DFT results

cubic RuPtMn2 in F-43m, No. 216, in the unit cell of FePtMn2
functional: PBE
remark: doubtful
net magnetic moment μ: 1.05 Bohr magnetons per atom

trigonal Ti2VS4Se2 in P3m1, No. 156, -2% biaxial strain parallel to (0001)
functional: LDA
net magnetic moment μ: 0.00 Bohr magnetons per atom

monoclinic RuIr2Co in C2/m, No. 12, -0.8% biaxial strain parallel to (001)
functional: WC
net magnetic moment μ: 0.29 Bohr magnetons per atom

cubic VTiSi in F-43m, No. 216
functional: HSEsol
net magnetic moment μ: 1.51 Bohr magnetons per atom

tetragonal La2TiVO6 in P4/mmm, No. 123
functional: r²SCAN
net magnetic moment μ: 0.22 Bohr magnetons per atom

paraelectric hexagonal ScMnO3
functional: LDA
net magnetic moment μ: 0.73 Bohr magnetons per atom

cementite (iron carbide) in Pnma, No. 62
functional: rSCAN
net magnetic moment μ: 1.73 Bohr magnetons per atom
experiment: saturation moment per atom = 1.2 μB (cementite, 291 K, average per Fe atom at 18 C)

monoclinic Co2Ag3Cu in P2/m, No. 10, at p = 4.5 GPa
functional: WC
net magnetic moment μ: 0.55 Bohr magnetons per atom

R-phase bismuth ferrite, +0.5% biaxial strain parallel to (0001)
functional: PBE
net magnetic moment μ: 0.00 Bohr magnetons per atom
experiment: BiFeO3 (perovskite): saturation moment per atom = 0.01 μB (in a saturating field, 5 K, weak ferromagnetism of canted antiferromagnet, epitaxial film, SQUID magnetometry)

monoclinic VCuI2H in P2/m, No. 10
functional: r²SCAN
net magnetic moment μ: 0.00 Bohr magnetons per atom

TiCo2Al in P4/mmm
functional: PBEsol
net magnetic moment μ: 0.15 Bohr magnetons per atom
experiment: TiCo2Al (L2_1, Fm-3m): saturation moment per atom = 0.175 μB

wakefieldite (cerium vanadate), (100)-plane biaxial strain: +1.6%, cell clamped out of plane
functional: PBE
net magnetic moment μ: 0.17 Bohr magnetons per atom

VSnS4 in P2/m
functional: HSEsol
net magnetic moment μ: 0.17 Bohr magnetons per atom

orthorhombic FeCoPdNi in Pmmm, No. 47, (100)-plane biaxial strain: +3%, cell clamped out of plane
functional: PBEsol
net magnetic moment μ: 1.40 Bohr magnetons per atom
experiment: unstrained FeCoPdNi (alloy, Fm-3m): saturation moment per atom = 1.453 μB (50 K, isothermal magnetization)

hexagonal MnZnCr3O8 in P6_3mc, No. 186
functional: PBE+U
net magnetic moment μ: 0.85 Bohr magnetons per atom

CePtBi in F-43m
functional: PBE
net magnetic moment μ: 0.31 Bohr magnetons per atom

Ba2Co2OS2F2 in I4/mmm
functional: PBE
net magnetic moment μ: 0.61 Bohr magnetons per atom

rhombohedral YFe3 in R-3m, No. 166
functional: r²SCAN
net magnetic moment μ: 1.54 Bohr magnetons per atom
experiment: saturation moment per atom = 1.31 μB

tetragonal Sr2HfRuO6 in P4/mmm, No. 123, +1.5% biaxial strain parallel to (110)
functional: PBE
net magnetic moment μ: 0.20 Bohr magnetons per atom

cubic Fe5Pt3 in Im-3m, No. 229, in the unit cell of Fe5Co3
functional: AM05
net magnetic moment μ: 1.86 Bohr magnetons per atom

RuCo5O8 in Cm
functional: PBE+U
net magnetic moment μ: 0.06 Bohr magnetons per atom

cubic MoOS in F-43m, No. 216, +3.6% shear deformation between [001] and [110]
functional: SCAN
net magnetic moment μ: 0.67 Bohr magnetons per atom

trigonal K2LiFeF6 in P-3m1, No. 164
functional: PBE+U
net magnetic moment μ: 0.50 Bohr magnetons per atom

MnPTe3 in C2/m
functional: LDA
net magnetic moment μ: 0.00 Bohr magnetons per atom